DFT results

* scandium chloride (R-3, #148), Se at the Cl position, under +1.5% of biaxial strain in the (0001) plane, 1 in 24: PBE+D3(BJ) cell length a 6.447 Å, unit cell dimension c 17.65 Å, average nearest-neighbor distance at the 2-coordinate dopant site 2.679 Å, volume change per atom 0.142 %
* Nb₂SC MAX phase: DFT (PBEsol) cell length a 3.266 Å, unit cell dimension c 11.56 Å, theoretical density 7.152 g cm⁻³, nearest-neighbor distance averaged over all atoms 2.289 Å, smallest interatomic separation 2.189 Å [lab value: a = 3.299 Å (293 K, powder XRD)]
* MgCdZn2O4 (Pm), Ga substituting for Zn (site 2 of 2), 1 in 8: DFT (PBE) cell length a 5.446 Å, unit-cell edge length b 3.354 Å, unit cell dimension c 5.894 Å, average nearest-neighbor distance at the 4-coordinate dopant site 1.899 Å, volume change per atom 0.355 %
* Sn₂GeSiO₈ (Cmm2, #35): DFT (PBE) cell length a 6.485 Å, unit-cell edge length b 6.501 Å, unit cell dimension c 6.059 Å
* chromium dihydride (Fm-3m, #225), Sn at the Cr position, 1 in 8: DFT (PBE) (remark: not the ground state) cell length a 4.402 Å, average nearest-neighbor distance at the 8-coordinate dopant site 2.375 Å, volume change per atom 22.78 %
* ordered Hf₀.₅Zr₀.₅O₂ (Pc, #7): DFT (PBEsol) cell length a 5.027 Å, unit-cell edge length b 5.230 Å, unit cell dimension c 5.048 Å
* CuAlSn₂O₆ (R3, #146), Cd at the Al position, 1 in 4: DFT (PBE) cell length a 5.375 Å, unit cell dimension c 14.06 Å, average nearest-neighbor distance at the 6-coordinate dopant site 2.277 Å, volume change per atom 3.422 %
* titanium monosilicide, (100) slab, about 7 Å thick: DFT (PBEsol) cell length a 3.784 Å, unit-cell edge length b 4.131 Å, nearest-neighbor distance averaged over all atoms 2.619 Å, distance between the outermost atomic planes 5.487 Å
* LaYSi (I4/mmm, #139): DFT (PBEsol) cell length a 4.446 Å, unit cell dimension c 16.26 Å
* Sc₂GaN₃ (Immm, #71): DFT (PBEsol) cell length a 3.107 Å, unit-cell edge length b 4.460 Å, unit cell dimension c 9.210 Å, theoretical density 5.248 g cm⁻³, nearest-neighbor distance averaged over all atoms 2.167 Å, average distance d_avg from Ga to the 6 nearest atoms 2.180 Å
* Co₃NiSi₈ (Pmmm, #47): DFT (PBE) cell length a 3.794 Å, unit-cell edge length b 5.382 Å, unit cell dimension c 7.578 Å
* LiBiCl₆ (R-3, #148), Zn at the Li position, 1 in 4: DFT (PBEsol) cell length a 6.290 Å, unit cell dimension c 17.11 Å, average nearest-neighbor distance at the 6-coordinate dopant site 2.447 Å, volume change per atom -0.459 %
* Sc₂GaAlN₄ (P3m1, #156): DFT (PBEsol) cell length a 3.319 Å, unit cell dimension c 10.50 Å, theoretical density 4.022 g cm⁻³, nearest-neighbor distance averaged over all atoms 1.975 Å, average distance d_avg from Ga to the 4 nearest atoms 1.991 Å
* TiSnS₄ (Imma, #74), Zr at the Sn position, 1 in 6: DFT (PBE) cell length a 6.991 Å, unit-cell edge length b 7.453 Å, unit cell dimension c 10.31 Å, average nearest-neighbor distance at the 6-coordinate dopant site 2.567 Å, volume change per atom -0.262 %
* FeCoNi (I4mm, #107), Ga at the Fe position, 1 in 9: DFT (PBE) cell length a 2.496 Å, unit cell dimension c 10.82 Å, average nearest-neighbor distance at the 12-coordinate dopant site 2.552 Å, volume change per atom 0.267 %
* Ge2Si3 (P-1): DFT (PBEsol) cell length a 3.914 Å, unit-cell edge length b 5.529 Å, unit cell dimension c 10.35 Å
* TaSSe, P substituting for S in a sheet, 1 in 12: DFT (PBEsol) cell length a 3.393 Å, unit-cell edge length b 5.862 Å, distance between the outermost atomic planes 3.357 Å, average nearest-neighbor distance at the 3-coordinate dopant site 2.443 Å, areal strain based on area per atom 0.230 %
* KLaSiS₄ (P2₁/m, #11), Y at the La position, 1 in 4: DFT (r2SCAN) cell length a 6.564 Å, unit-cell edge length b 6.625 Å, unit cell dimension c 8.680 Å, average nearest-neighbor distance at the 6-coordinate dopant site 2.809 Å, volume change per atom -1.026 %
* inverse spinel cadmium stannate (Imma, #74), Bi at the Cd position (4-fold site), 1 in 8: DFT (PBE) cell length a 6.687 Å, unit-cell edge length b 6.585 Å, unit cell dimension c 9.577 Å, average nearest-neighbor distance at the 4-coordinate dopant site 2.277 Å, volume change per atom 2.703 %
* GaAl₂N₃ (P3m1, #156), Mg at the Al position (site 1 of 4), 25% Mg: DFT (PBE) cell length a 3.175 Å, unit cell dimension c 15.72 Å, average nearest-neighbor distance at the 4-coordinate dopant site 2.065 Å, volume change per atom 3.903 %
* Sn2S2SeTe (P3m1), As substituting for S (site 1 of 2), 12.5% As: PBE+D3(BJ) cell length a 3.810 Å, unit cell dimension c 11.90 Å, average nearest-neighbor distance at the 3-coordinate dopant site 2.694 Å, volume change per atom -1.180 %
* Ag₃Cd (P6₃/mmc, #194): DFT (PBEsol) cell length a 5.796 Å, unit cell dimension c 4.750 Å, theoretical density 10.48 g cm⁻³, nearest-neighbor distance averaged over all atoms 2.882 Å, smallest interatomic separation 2.876 Å
* Pt₆Ge₂Si (P31m, #157): DFT-LDA cell length a 6.587 Å, unit cell dimension c 3.523 Å
* Cu3Au-type MnPt₃: DFT-LDA cell length a 3.838 Å, theoretical density 18.80 g cm⁻³, nearest-neighbor distance averaged over all atoms 2.714 Å, smallest interatomic separation 2.714 Å [lab value: a = 3.897 Å (diffraction)]